- Na2MnF6 [P-31m], spins ferromagnetic: LDA largest spin moment on one atom 2.818 μB
- MnMg6O8 [Fm-3m, #225]: HSE largest spin moment on one atom 2.984 μB
- MnZnS2 [P3m1], spins alternating (0001) planes: LDA largest spin moment on one atom 4.126 μB
- GdKTe2 [R-3m, #166]: HSE largest spin moment on one atom 6.887 μB
- ZnFeO2 [Pmmm]: LDA+U largest spin moment on one atom 3.719 μB
- Sn3VS7Se [P3m1, #156], -3% equibiaxial strain in (0001), other strain components zero: HSE06+D3(BJ) largest spin moment on one atom 1.146 μB
- Sc2FeVO6 [R3]: HSE largest spin moment on one atom 4.148 μB
- AgRuF6 [R-3, #148], ε_[0001] = +1.2%, uniaxial: HSE largest spin moment on one atom 2.269 μB, uniaxial stress, positive in tension 0.131 GPa
- VWTa2Te8 [P3m1, #156], +0.8% isotropic strain within the (0001) plane: r2SCAN+rVV10 largest spin moment on one atom 1.312 μB, mean in-plane stress, positive in tension 0.942 GPa
- FeRuSrO6 [P-31c, #163], -3% isotropic strain within the (0001) plane: PBEsol+SOC (remark: doubtful: the cells may be in different spin or electronic states, so their differences needn't come from the stated change) largest spin moment on one atom 1.831 μB, largest orbital moment on one atom, in size 0.075 μB
- CrRbTeO6 [P312, #149], 10 GPa: GGA-PBEsol largest spin moment on one atom 0.967 μB, magnetocrystalline anisotropy (positive for an easy axis) -0.010 meV/atom, magnetocrystalline anisotropy per volume (positive for an easy axis) -0.120 MJ/m³, orbital moment of the most magnetic element -0.003 μB
- ordered MnSe0.2Te0.8 [I-4m2, #119], ferromagnetic: r²SCAN largest spin moment on one atom 4.636 μB
- Mg2Fe2OTe3 [P-4m2, #115], two-up, two-down spin sequence: GGA-PBEsol largest spin moment on one atom 2.819 μB, energy relative to the parallel start -108.3 meV per Fe atom, density of states within about 0.4 eV of the Fermi level 0.827 states/eV per atom
- Ni3Mg5O8 [R-3m, #166], FM configuration: WC largest spin moment on one atom 1.564 μB
- Ba2LaRuO6 [R-3], +1.6% uniaxial strain along [1-100]: WC largest spin moment on one atom 1.965 μB [experimental value: unstrained Ba2LaRuO6 (P-1): ordered moment 1.96 μB (powder, for Ru, neutron diffraction)]
- CoRhTiGe [R3m, #160], -1.6% isotropic strain within the (0001) plane: GGA-PBEsol largest spin moment on one atom 1.126 μB, mean in-plane stress, positive in tension -5.969 GPa